At the PET-MAD-S 1.6 (machine-learned potential) level, rhombohedral Ga4Al3NSb6 (space group R3m) (remark: without LO-TO splitting) shows a highest optical phonon frequency at Γ of 615 cm⁻¹.
At the PBEsol level, rhombohedral Li3AgCl4 (space group R3m) (ε_biax = +1% in the (0001) plane) (remark: without LO-TO splitting) shows a highest optical phonon frequency at Γ of 400 cm⁻¹.
According to HSE06, rutile vanadium(IV) oxide (space group P42/mnm) (remark: without LO-TO splitting) has a highest optical phonon frequency at Γ of 817 cm⁻¹. In experiments on VO2 (low-temperature phase, P21/c), the highest zone-centre phonon is 710 cm⁻¹ (infrared-active, E perpendicular to a_m, infrared spectroscopy).
According to HSE06, BaNa2Y (space group P4/mmm) (on the lattice of BaCa2Y) (remark: without LO-TO splitting) has a highest optical phonon frequency at Γ of 137 cm⁻¹.
At the PET-OMat-S (machine-learned potential) level, trigonal Zn6S2SeTe3 (space group P3m1) (remark: without LO-TO splitting) shows a highest optical phonon frequency at Γ of 303 cm⁻¹.
According to r²SCAN, tetragonal Tl2MnCl5Br (space group I4mm) (remark: without LO-TO splitting) has a highest optical phonon frequency at Γ of 343 cm⁻¹.
According to r²SCAN, ZnWO4 (space group P2/c) (+1.2% uniaxial strain along [001]) (remark: without LO-TO splitting) has a highest optical phonon frequency at Γ of 900 cm⁻¹. Experiment gives unstrained ZnWO4 (P2/c) a highest zone-centre phonon of 906.9 cm⁻¹ (Raman scattering).
According to PET-OMAD-S (machine-learned potential), tetragonal MgGa2SiN4 (space group I-42m) (remark: without LO-TO splitting) has a highest optical phonon frequency at Γ of 782 cm⁻¹.
At the r²SCAN level, ScBiO4 (space group Cmmm) (remark: without LO-TO splitting) shows a highest optical phonon frequency at Γ of 690 cm⁻¹.
According to r²SCAN, Cs2HfF6 (space group P-3m1) (remark: without LO-TO splitting) has a highest optical phonon frequency at Γ of 590 cm⁻¹.
According to EAM (force field), tetragonal CoPt4Ni (space group P4/mmm) (+2.25% [100] uniaxial strain, lateral dimensions fixed) (remark: without LO-TO splitting) has a highest optical phonon frequency at Γ of 228 cm⁻¹.
According to PET-OMat-S (machine-learned potential), monoclinic Mo3CuAl2 (space group P2/m) (remark: without LO-TO splitting) has a highest optical phonon frequency at Γ of 343 cm⁻¹.